DFT results

| Crystal | Symmetry | System | Functional | Remark | Result | experimental value |
|---|---|---|---|---|---|---|
| Nowotny–Juza ZnLiN | - | - | PBE | - | wavenumber of the lowest-lying optical phonon at the Brillouin zone centre (negative if imaginary) 321.4 1/cm | - |
| CdI₂ | - | nanosheet | PBEsol | - | unit-cell edge length a 4.220 Å; average nearest-neighbour interatomic distance 2.975 Å; geometric thickness (center to center of the outermost atoms) 3.416 Å; minimum distance from Cd to its nearest neighbors 2.975 Å; distance from Cd to its farthest first-shell neighbor 2.975 Å | - |
| TiO₂ | P6₂22 | +2% (101̄0) biaxial strain, out-of-plane dimension fixed | PBE | - | wavenumber of the lowest-lying optical phonon at the Brillouin zone centre (negative if imaginary) 81.85 1/cm; relative permittivity ε_r (electronic contribution, averaged over directions) 3.685; directionally averaged long-wavelength refractive index 1.920 | unstrained TiO2 (anatase, I41/amd): refractive index 2.52 (powder, pigment); unstrained TiO2 (rutile, P42/mnm): electronic permittivity 7.33 (low temperature) |
| PbSnRb₂I₆ | P4/mmm | - | PET-MAD-S 1.6 (machine-learned potential) | - | c44 3.55 GPa | - |
| BaPb3 | Pm-3m | on the lattice of CaPb3 | PBEsol | doubtful | N(E) within ~0.2 eV of E_F 0.236 states/eV per atom; average Fermi velocity 5.302 10⁵ m/s | - |
| CuAu-ordered GaInP₂ | P4̄m2 | - | HSEsol | - | calculated band-gap energy 1.77 eV | GaInP2 (alloy, F-43m): band gap 1.9 eV (295 K) |
| Ruddlesden-Popper SnBa₂O₄ | I4/mmm | -1.2% equibiaxial strain in (001) | vdW-DF-C09 | without LO-TO splitting | highest optical phonon frequency at Γ 664 1/cm | - |
| W4Ag3 | Fmm2 | -4.5% uniaxial strain along [001] | EAM (force field) | - | volume per atom 16.5 Å³ per atom | - |
| SnHg₂NiLi₄ | R3m | uniaxially strained by +1.6% along [0001] | PBEsol | - | volume per atom 16.2 Å³ per atom | - |
| NiPd₃Ge₂Si₂ | Pm | - | PBE | - | unit-cell edge length a 5.597 Å; unit-cell parameter b 3.514 Å; unit-cell edge length c 6.169 Å; calculated density 7.929 g/cc; average nearest-neighbour interatomic distance 2.427 Å; β (conventional cell) 90.01 deg | - |
| VCo3Si8 | Cmmm | - | PET-OMat-S (machine-learned potential) | doubtful: it relaxed to a cell whose proportions differ from the given one's by over 8% | formation energy from the elements -0.27 eV per atom | - |
| GeSb | Fm-3m | on the lattice of SnSb | PBEsol | - | average nearest-neighbour interatomic distance 3.038 Å; ⟨d_NN⟩ (Ge site, 6-fold coordination) 3.038 Å | - |
| SnTiSr₂O₆ | I4/m | uniaxially strained by -1.6% along [100] | PBEsol | without LO-TO splitting | highest optical phonon frequency at Γ 791 1/cm | - |
| Li2SrSnS4 | I-42m | at 2 GPa | optB88-vdW | - | volume per atom 21.5 Å³ per atom | Li2SrSnS4 (I-42m) at ambient pressure: volume 21.94 Å³/atom (296 K, diffraction) |
| Sn2GeSeTe2 | P3m1 | - | PET-OMat-S (machine-learned potential) | without LO-TO splitting | highest optical phonon frequency at Γ 157 1/cm | - |
| TaSbO₅ | P2/m | -1.2% equibiaxial strain in (001) | PET-MAD-S 1.6 (machine-learned potential) | - | E_strain 5.642 meV per atom; average of the two in-plane principal stresses (tension taken as positive) -6.126 GPa | - |
| SnSi₂O₆ | C2 | uniaxially strained by +1.5% along [100] | PET-MAD-S 1.6 (machine-learned potential) | - | wavenumber of the lowest-lying optical phonon at the Brillouin zone centre (negative if imaginary) 110.0 1/cm | - |
| HfSiC₂ | P3m1 | - | r2SCAN | - | calculated E_g^dir 1.153 eV | - |
| TiSrLiH₆ | F4̄3m | - | AM05 | - | calculated band-gap energy 0.00 eV | - |
| NbVTa₂O₁₀ | Amm2 | - | PBE | doubtful | hole effective mass (harmonic mean over directions) 4.667 m_0 | - |
| CuPt-ordered GaInSb₂ | - | uniaxially strained by -2% along [112̄0] | PBEsol | - | volume per atom 31.3 Å³ per atom | - |
| HfN | P63/mmc | +0.5% biaxial strain in the (0001) plane | PBE | - | volume per atom 11.8 Å³ per atom | unstrained HfN (Fm-3m): volume 11.53 Å³/atom (diffraction) |
| MoWO₆ | P4cc | +2% equibiaxial strain in (110) | PBEsol | - | unit-cell edge length a 5.284 Å; unit-cell edge length c 8.135 Å; calculated density 5.495 g/cc; average nearest-neighbour interatomic distance 1.805 Å; minimum distance from O to its nearest neighbors 1.707 Å; distance from O to its farthest first-shell neighbor 1.914 Å | - |
| AlGaIn₂O₆ | Cm | - | PBE0@PBE | - | calculated band-gap energy 4.52 eV | - |